First-principles data

| Crystal | Symmetry | Case | Theory | Remark | Result | measured |
|---|---|---|---|---|---|---|
| In2AlSb3 | I4/mmm | +3% uniaxial strain along [110], other dimensions held | OFR2 | - | average DOS within approximately ±0.2 eV of the Fermi level 0.621 states/eV per atom | - |
| monoclinic BaCaAl<sub>4</sub>O<sub>8</sub> | Pm | under biaxial strain of -0.75% in the (100) plane | PBEsol | - | V/N 11 Å^3/atom | - |
| triclinic C<sub>2</sub>H<sub>8</sub>FNOGe | P-1 | under 4.5 GPa pressure | r2SCAN+D3(BJ) | - | calculated E<sub>gap</sub> 4.8 eV | - |
| monoclinic CsGeH | P2<sub>1</sub>/m | - | LMBJ | - | harmonic mean of the directional hole effective masses 0.978 mₑ | - |
| monoclinic MgMnMo<sub>2</sub>O<sub>8</sub> | P2 | biaxially strained by +1% in the (010) plane, cell otherwise fixed | mBJ | - | calculated E<sub>gap</sub> 1.5 eV | - |
| B1 burnt lime | - | under uniaxial strain of +1.2% in the [110] direction | r2SCAN+rVV10 | - | V/N 14 Å^3/atom | unstrained CaO (Fm-3m): volume 13.92 Å³/atom (300 K, diffraction) |
| C3F6 | P-1 | at 4 GPa | r2SCAN+D4 | - | V/N 10 Å^3/atom | - |
| tetragonal Pt<sub>2</sub>Ti<sub>3</sub>Al<sub>5</sub> | P4/mmm | - | r²SCAN | - | E<sub>f</sub> -0.7 eV atom⁻¹ | - |
| PbTaNO2 | Imma | - | BLYP | doubtful | electron band mass 0.39 mₑ | - |
| monoclinic PtNiGeSi | Pm | - | SevenNet-0 (machine-learned potential) | - | V/N 14 Å^3/atom | - |
| monoclinic CoNiRhSe<sub>4</sub> | Cm | - | PBEsol | - | average DOS within approximately ±0.2 eV of the Fermi level 0.741 states/eV per atom | - |
| Pb2ZnSnS4 | R-3m | on the lattice of Pb2CdSnS4 | HSE06 | - | calculated E<sub>g</sub> (direct) 0.705 eV | - |
| orthorhombic C<sub>3</sub>H<sub>3</sub>IO<sub>2</sub> | Cmce | - | r2SCAN+rVV10 | doubtful | harmonic mean of the directional hole effective masses 3.098 mₑ | - |
| tetragonal Ni<sub>5</sub>GaAs | P4/mmm | lattice fixed to that of Ni<sub>5</sub>MgAs | LAK | - | calculated E<sub>gap</sub> 0.0 eV | - |
| Co3AuN | P-4m2 | - | r²SCAN | not the ground state; doubtful: it includes the strain energy of another functional's geometry | E<sub>f</sub> 0.2 eV atom⁻¹ | - |
| orthorhombic PbHg<sub>3</sub>Te<sub>4</sub> | Amm2 | Imm2 atomic arrangement | rMS-RPBEl | doubtful: it includes the strain energy of another functional's geometry | E<sub>f</sub> -0.2 eV atom⁻¹ | - |
| Zr2CdC | P63/mmc | - | HSE06 | - | V/N 18 Å^3/atom | - |
| hexagonal HfPtIn | P-62m | - | MACE-MPA-0 (machine-learned potential) | - | E<sub>f</sub> -0.7 eV atom⁻¹ | - |
| monoclinic Mg<sub>2</sub>Fe<sub>2</sub>Ge<sub>2</sub>N | C2/m | under biaxial strain of +1.5% in the (010) plane | PET-MAD-S 1.6 (machine-learned potential) | - | V/N 14 Å^3/atom | - |
| tetragonal Pt<sub>5</sub>Li<sub>4</sub> | I4/mmm | - | GAM | - | V/N 16 Å^3/atom | - |
| rhombohedral HgBeS<sub>2</sub> | R3m | - | PET-OMAD-S (machine-learned potential) | - | lowest zone-center optical phonon frequency (negative if imaginary) 63.67 cm⁻¹ | - |
| tetragonal FeNi<sub>4</sub>Zn<sub>3</sub> | P4/mmm | under biaxial strain of -1% in the (001) plane | PBEsol | - | average DOS within approximately ±0.2 eV of the Fermi level 0.525 states/eV per atom; spin polarisation near the Fermi level -25.26 %; largest local spin magnetic moment μ<sub>spin</sub> 2.521 μB; magnetocrystalline anisotropy energy (positive for an easy axis) 0.025 meV/atom; magnetocrystalline anisotropy constant K (K > 0 for an easy axis) 0.357 MJ/m³; μ<sub>orb</sub> of the most magnetic element 0.062 μB | - |
| rhombohedral Al<sub>3</sub>Se<sub>3</sub>S | R-3m | - | SevenNet-0 (machine-learned potential) | - | second-order elastic constant C<sub>44</sub> 23.99 GPa; Poisson's ratio from the Hill-averaged bulk and shear moduli 0.329; polycrystalline longitudinal sound velocity 5.155 km s⁻¹; polycrystalline transverse sound velocity 2.601 km s⁻¹; θ<sub>D</sub> from the mean sound velocity 314.7 K | - |
| monoclinic PdIn | C2/m | - | r²SCAN | - | average DOS within approximately ±0.2 eV of the Fermi level 0.348 states/eV per atom; Voigt–Reuss–Hill shear modulus 44.02 GPa; Hill-averaged Young's modulus 117.5 GPa; energy relative to the CsCl-type phase -1.62 meV/atom; Poisson's ratio from the Hill-averaged bulk and shear moduli 0.335; polycrystalline longitudinal sound velocity 4.244 km s⁻¹ | - |
| Y3AlO6 | R3 | at 9 GPa | PBEsol | - | volumetric change -5.540 % | - |
| MnRhCu6 | Fmmm | - | PBEsol+DMFT | - | largest screened d-shell local moment in the paramagnetic phase 3.647 μB; largest instantaneous d-shell moment m<sub>inst</sub> 3.770 μB | - |
| tetragonal ZrRu<sub>2</sub>Si<sub>3</sub> | I4/mmm | - | r²SCAN | - | E<sub>f</sub> -0.6 eV atom⁻¹ | - |
| tetragonal TiVMoGa<sub>4</sub> | I-4m2 | - | PET-OMAD-S (machine-learned potential) | - | bulk modulus K 141 GPa | - |
| Zr5TaSi4 | P4/m | -1.2% biaxial strain in the (001) plane | r²SCAN | - | a 6.892 Å; lattice constant c 3.772 Å; density 6.946 g/cm^3; average nearest-neighbour interatomic distance 2.599 Å; shortest Si nearest-neighbour distance 2.411 Å; maximum first-shell bond length around silicon 2.848 Å | - |
| orthorhombic silver orthothiophosphate (Ag<sub>3</sub>PS<sub>4</sub>) | Pmn2<sub>1</sub> | under uniaxial strain of -3.6% in the [010] direction | r²SCAN | - | a 7.723 Å; lattice parameter b 6.685 Å; lattice constant c 6.624 Å; density 4.689 g/cm^3; average nearest-neighbour interatomic distance 2.224 Å; shortest S nearest-neighbour distance 2.041 Å | Ag3PS4 (Pmn21): a = 7.638, b = 6.853, c = 6.498 Å (single crystal, 296 K, single-crystal XRD, on the paper's own axes) |
| tetragonal Cs<sub>3</sub>FeS<sub>4</sub> | I4/mmm | - | HSE06 | not the ground state | V/N 36 Å^3/atom | - |
| BaIn2SnO6 | R-3 | on the lattice of SrIn2SnO6 | r2SCAN+rVV10 | - | electron band mass 0.34 mₑ | - |